At the vdW-DF-C09 level, rhombohedral intermetallic FePd (space group R-3m, #166) shows a magnetic moment of 1.57 μB/atom. In the lab, FePd (alloy, Fm-3m) shows a saturation moment per atom of 1.685 μB (magnetic induction).
According to SevenNet-0 (machine-learned potential), monoclinic Bi4IO4P (space group C2/m, #12) has a bulk modulus of 51 GPa.
According to GGA-PBEsol, trigonal copper gallium aluminum oxide Cu2GaAlO4 (space group P-3m1, #164) (remark: without LO-TO splitting) has a highest zone-center phonon of 775 cm-1.
According to GGA-PBEsol, tetragonal barium zirconium tin oxide Ba3ZrSn2O9 (space group P4/mmm, #123) has an electron effective mass of 0.25 m_e.
According to r²SCAN, trigonal gallium aluminum nitride GaAl2N3 (space group P3m1, #156) (+1.5% shear strain between [11-20] and [1-100]) has an energy relative to the unstrained cell of 1.099 meV/atom and a shear stress of 2.140 GPa.
According to GGA-PBEsol, rhombohedral indium gallium oxide InGaO3 (space group R-3, #148) has a volume of 11.2 Å³/atom. Measurements on InGaO3 (P63/mmc) find a volume of 11.42 Å³/atom (diffraction).
According to PBE+U, EuLa2Ni3Zn (space group Cmcm) has a magnetic moment of 1.04 μB/atom.
At the GW (G₀W₀@PBEsol) level, trigonal Ga4SSe2Te (space group P3m1, #156) shows a theoretical smallest direct gap of 1.308 eV.
At the rev-vdW-DF2 level, trigonal C4Ge2Sn3Ta3 (space group P3m1, #156) shows a formation energy of 0.50 eV/atom.
According to GGA-PBE, tetragonal strontium magnesium tungsten oxide Sr2MgWO6 (space group I4/m, #87) (at 10 GPa) (remark: doubtful) has an electron effective mass of 1.18 m_e.
According to SevenNet-l3i5 (machine-learned potential), monoclinic intermetallic Fe2PtPdNi8 (space group Pm, #6) (remark: without LO-TO splitting) has a highest zone-center phonon of 272 cm-1.
At the PBE+D3(BJ) level, L12 Ag3In (remark: doubtful) shows a density of states within about 0.2 eV of the Fermi level of 0.297 states/eV per atom.
At the GGA-PBE level, hexagonal titanium chromium iridium boride TiCrIr2B2 (space group P-62m, #189) shows a magnetic moment of 0.16 μB/atom. Experimentally, TiCrIr2B2 (phase not stated) has a saturation moment per atom of 0.0083 μB (2 K, at 5 T).
At the LDA+U level, TeTiO4 (space group Cmmm) shows a theoretical band gap of 1.07 eV.
According to SevenNet-0 (machine-learned potential), monoclinic cadmium zinc selenide Cd3ZnSe4 (space group Cm, #8) has a volume of 28.3 Å³/atom.
According to SCAN, trigonal COSrZr (space group P3m1, #156) (remark: doubtful) has a hole mass (harmonic mean over directions) of 1.658 m_e.
At the PET-OMat-S (machine-learned potential) level, hexagonal hafnium zirconium aluminum carbide HfZrAl3C4 (space group P-6m2, #187) shows an elastic constant C44 of 158.6 GPa.
At the GGA-PBEsol level, orthorhombic tantalum oxide Ta2O5 (space group Pmmn, #59) (-0.5% biaxial strain in the (100) plane) shows a lattice constant a of 3.859 Å, a lattice constant b of 12.95 Å, a lattice constant c of 3.847 Å, a density of 7.632 g/cm³, a mean distance to the nearest neighbour of 1.931 Å and a shortest distance from O to its first shell of neighbours of 1.900 Å. As measured, unstrained Ta2O5 (rhombic) has a density of 8.2 g/cm³.
At the PW91 level, Au (space group Fm-3m) (at 8 GPa) shows a density of states within about 0.2 eV of the Fermi level of 0.272 states/eV per atom, a mean Fermi velocity of 13.73 10⁵ m/s, a Drude plasma energy (mean over directions) of 9.178 eV and a resistivity times mean free path, ρλ (mean over directions) of 8.128 10⁻¹⁶ Ω m². Experimentally, Au (Fm-3m) at ambient pressure has a plasma energy of 9.03 eV (Drude fit by eye to infrared optical constants).
According to MACE-MPA-0 (machine-learned potential), rhombohedral hafnium oxide Hf8O13 (space group R-3, #148) has a bulk modulus of 153 GPa.
At the GGA-PBE level, rock-salt CNb (on the lattice of NbN) shows a density of states within about 0.2 eV of the Fermi level of 0.337 states/eV per atom and a mean Fermi velocity of 8.585 10⁵ m/s.
At the GGA-PBEsol level, alpha-Al2S4Zn shows a lattice constant a of 9.975 Å, a density of 3.314 g/cm³ and a mean distance to the nearest neighbour of 2.343 Å. Experiment gives it a = 9.988 Å (spinel, low-temperature form) and a density of 3.29 g/cm³ (spinel, calculated from lattice parameter).
According to MACE-MPA-0 (machine-learned potential), orthorhombic intermetallic TiCoCuAl (space group Pmm2, #25) has a volume of 13.3 Å³/atom.
According to r²SCAN, triclinic silver vanadium oxide Ag3VO4 (space group P-1, #2) (+1% biaxial strain in the (001) plane) has a hole mass (harmonic mean over directions) of 1.247 m_e, an energy relative to the unstrained cell of 0.363 meV/atom and a mean in-plane stress, positive in tension of 0.564 GPa.